BiGa3GeTe7 [P3m1, no. 156]; LAK; density of electronic states g(E) within roughly 0.4 eV on either side of the Fermi level 0.268 states/eV per atom
calcite-type scandium orthoborate [R-3c, no. 167]; DFT-PBE; harmonic mean of the directional hole effective masses 1.691 m_e
hafnium zirconium titanium oxide HfZr2TiO8 [R-3m, no. 166]; DFT-PBEsol; heat of formation -3.38 eV atom⁻¹
baddeleyite (zirconium(IV) oxide); DFT (LDA); electron band mass 1.33 m_e
RhPtCuAl [F-43m], at 3 GPa; DFT-PBE; cell volume per atom 14.1 A^3/atom
TaNbO4 [Pmmm]; SevenNet-0 (machine-learned potential); incompressibility 219 GPa
magnesium zinc oxide MgZnO2 [P3m1, no. 156], +1.5% (0001) biaxial strain; HSE06@PBE; calculated direct gap Eg,dir 3.435 eV; vs observed: MgZnO2 (alloy, P63mc): band gap = 4.5 eV (film)
barium lead phosphide BaPbP [P-6m2, no. 187]; DFT-PBEsol; elastic stiffness constant C13 21.40 GPa; elastic stiffness constant C33 44.97 GPa; elastic stiffness constant C44 21.21 GPa; polycrystalline Poisson's ratio ν (Hill average) 0.393
scandium indium gallium nitride Sc2InGa3N6 [Pm, no. 6], +1.5% (010) biaxial strain; DFT-PBEsol; cell volume per atom 10.8 A^3/atom
Ag3GaO3 [R32]; r2SCAN+rVV10 (remark: doubtful: the average over energy may be far from the value at the Fermi level itself, and can even change the other way); density of electronic states g(E) within roughly 0.2 eV on either side of the Fermi level 0.488 states/eV per atom
Zr2CSn MAX phase [P63/mmc]; DFT-PBEsol; cell volume per atom 17.6 A^3/atom
SrBiS2F [P4/nmm]; rev-vdW-DF2; heat of formation -1.94 eV atom⁻¹
CoAgAl2 [P4/mmm], spins alternating (001) planes; DFT-PBEsol; crystal density 6.736 g/cc; average nearest-neighbor distance 2.540 angstrom
WMo5N6 [C2/m], +4.5% shear strain between [100] and [010]; DFT-PBE; calculated band gap 0.00 eV
Ag3Cu3Sn2 [Pm], -1% biaxial strain in the (100) plane; DFT-PBE; longest center-to-vertex distance in the Sn coordination polyhedron 3.140 angstrom; (100) out-of-plane strain 1.529 %
BC2N [Pmm2, no. 25], uniaxial [010] strain of +4.5%, laterally clamped; DFT-PBE (remark: without LO-TO splitting); top zone-centre optical mode 1216 cm-1
zirconium tungsten vanadium nitride Zr2WVN4 [Cm, no. 8]; PET-OMAD-S (machine-learned potential); heat of formation -1.15 eV atom⁻¹
nickel aluminum oxide Ni2AlO4 [Fd-3m, no. 227]; DFT-PBEsol; crystal density 5.266 g/cc; average nearest-neighbor distance 1.857 angstrom; cell parameter a 8.070 angstrom; Ni-site bond length averaged over the 6 nearest neighbours 1.984 angstrom
BaPbHf2O6 [Pmm2], +1.6% uniaxial strain along [001]; DFT-PBE; electron band mass 0.96 m_e
argutite (germanium(IV) oxide), +1.6% [100] uniaxial strain; HSE06@PBE; calculated direct gap Eg,dir 3.390 eV; vs observed: unstrained GeO2 (rutile, P42/mnm): band gap = 4.68 eV (10 K, optical absorption)
chalcopyrite N2NaP [I-42d, no. 122], -2.4% (001) biaxial strain; DFT-PBEsol; (001) out-of-plane strain 3.079 %
Zn-In compound ZnIn [Pmma, no. 51], lattice fixed to that of MgZn; vdW-DF-cx; density of electronic states g(E) within roughly 0.2 eV on either side of the Fermi level 0.369 states/eV per atom
HfNb2Mo3N6 [P3m1], +3% uniaxial strain along [1-100]; DFT (r2SCAN); cell volume per atom 10.7 A^3/atom
titanium tantalum niobium carbide Ti3TaNb2C6 [P-6, no. 174], lattice fixed to that of V3TaNb2C6; DFT-PBEsol; density of electronic states g(E) within roughly 0.4 eV on either side of the Fermi level 0.671 states/eV per atom